compound, space group, method, remark, result, lab value
YbVO4, I41/amd, PBE0, -, calculated Eg 5.33 eV, "optical gap 3.79 eV (at an unstated temperature, by optical absorption, on a single crystal)"
W3Eu2O12, "C2/c, #15", B3LYP, -, Eu spin magnetic moment ms 5.90 μB, -
wolframite-type WMgO4, -, B3LYP, -, calculated Eg 5.15 eV, "band gap 4.95 eV (77 K, excitation threshold of thermally stimulated luminescence)"
α′-Ga2S3, "Cc, #9", optB88-vdW, -, formation energy -0.72 eV/atom, formation enthalpy -122.8 kcal/mol (298 K)
PtCaO3, "Cmcm, #63", B3LYP, -, calculated Eg 3.36 eV, -
pyrite-type OsS2, "Pa-3, #205", "PET-MAD (a learned potential that was trained on r²SCAN), at its own relaxed structure and not DFT's", -, formation energy -0.49 eV/atom, formation enthalpy -35 kcal/mol (298 K)
Ag5CsTe3, "P42/mnm, #136", PBE0, -, "calculated smallest direct band-gap energy Eg,dir 1.35 eV", -
CaO2H2, "P-3m1, #164", RPBE, -, mean atomic volume 13.4 Å³ per atom, volume 10.96 Å³/atom (diffraction)
cubic EuF2, -, rev-vdW-DF2, -, bulk modulus K 72 GPa, "bulk modulus 64.4 GPa (fluorite, 300 K, adiabatic, ultrasonic pulse)"
Sr, Fm-3m, LAK, -, elastic stiffness coefficient c33 14.9 GPa; elastic stiffness coefficient c44 8.2 GPa; elastic stiffness coefficient c66 8.2 GPa, C44 9.9 GPa (from measured phonon spectra)
K2NiF4-type RuSr2O4, -, r²SCAN0, -, bulk modulus K 153 GPa, -
ottemannite Sn2S3, -, LAK, -, unit-cell parameter a 9.375 Å; unit-cell edge length b 3.814 Å; c lattice constant 14.736 Å, "a = 8.878, b = 3.751, c = 14.02 Å (diffraction, on the paper's own axes)"
alpha-GeSe, "Pnma, #62", rVV10, -, unit-cell parameter a 11.216 Å; unit-cell edge length b 3.944 Å; c lattice constant 4.520 Å, "a = 10.833, b = 3.836, c = 4.395 Å (orthorhombic alpha-GeSe, single crystal, 250.7 K, Pnma setting, single-crystal XRD, on the paper's own axes)"
cubic RuSe2, -, OFR2, -, mean atomic volume 17.4 Å³ per atom, volume 17.41 Å³/atom (diffraction)
Ca10Ge16B6O51, "Pba2, #32", vdW-DF-cx, -, mean atomic volume 11.4 Å³ per atom, -
In3Ru, "P42/mnm, #136", MS2, -, mean atomic volume 22.1 Å³ per atom, -
Cr2HgS4, "Fd-3m, #227", DFT (LDA), without LO-TO splitting, maximum zone-center phonon frequency (no LO-TO splitting) 391 cm⁻¹, -
paramelaconite (Cu4O3), -, r²SCANh, -, Cu spin magnetic moment ms 0.67 μB, "ordered moment 0.46 μB (for Cu, on Cu²⁺, the only magnetic site, by neutron diffraction, on a natural single crystal)"
melilite-type MgCa2Si2O7, -, r²SCANh, -, G_iso 41.3 GPa; polycrystalline Young's modulus E 109 GPa; polycrystalline Poisson's ratio ν 0.316; elastic stiffness coefficient c11 161 GPa; elastic stiffness coefficient c12 90.3 GPa; elastic stiffness coefficient c13 55.2 GPa, "C11 175 GPa (295 K, piezoelectric resonance), C13 66 GPa (295 K, piezoelectric resonance)"
rock-salt KF, -, r²SCAN-L, without LO-TO splitting, maximum zone-center phonon frequency (no LO-TO splitting) 192 cm⁻¹, highest zone-centre phonon 185.8 cm⁻¹
GaZrPd2, "Fm-3m, #225", r²SCANh, -, unit-cell parameter a 6.399 Å, "a = 6.375 Å (polycrystal, powder XRD)"
hexagonal Mn5Si3, P63/mcm, DFT-PBEsol, in its own antiferromagnetic order, net magnetic moment μ 0.00 μ_B/atom, -
cubic Laves phase Mo2Zr, -, revTPSS, -, G_iso 64.0 GPa; polycrystalline Young's modulus E 174 GPa; polycrystalline Poisson's ratio ν 0.357; elastic stiffness coefficient c11 277 GPa; elastic stiffness coefficient c12 166 GPa; elastic stiffness coefficient c13 166 GPa, shear modulus 66.1 GPa (longitudinal and transverse sound velocities)
V, Im-3m, revPBE+D3, -, elastic stiffness coefficient c33 311 GPa; elastic stiffness coefficient c44 27.4 GPa; elastic stiffness coefficient c66 27.4 GPa, "C44 43 GPa (bcc, single crystal, 300 K, adiabatic)"
Mn2CaO4, "Pbcm, #57", optB88-vdW, -, longitudinal sound velocity 6.67 km/s; transverse sound velocity vt 3.88 km/s; ΘD 573 K, -
Sn2ZnK2Se6, "P4/ncc, #130", DFT-r2SCAN, -, "calculated smallest direct band-gap energy Eg,dir 1.98 eV", -
LiNiPO4, Pnma, revPBE+D3, D3 may have made this false, top Γ-point phonon frequency ν_max with the long-range dipole-dipole (LO-TO) correction 1126 cm⁻¹, -
PrAs, "Fm-3m, #225", DFT-PBE, -, unit-cell parameter a 6.089 Å, "a = 6.01 Å (NaCl type, 298 K)"
PbF2, "Fm-3m, #225", BEEF-vdW, -, unit-cell parameter a 6.060 Å, "a = 5.93 Å (CaF2 type (C1), phase stable above 200 C)"
orthorhombic RhLaO3, -, HSE06+D3, -, mean atomic volume 12.1 Å³ per atom, "volume 12.43 Å³/atom (294 K, diffraction)"
Cr5B3, "I4/mcm, #140", HSEsol, -, Cr spin magnetic moment ms 1.57 μB, -
β-Ga2Se3, "Cc, #9", DFT-r2SCAN, -, formation energy -0.70 eV/atom, Ga2Se3 (phase not stated): formation enthalpy -405.85 kJ/mol (298 K)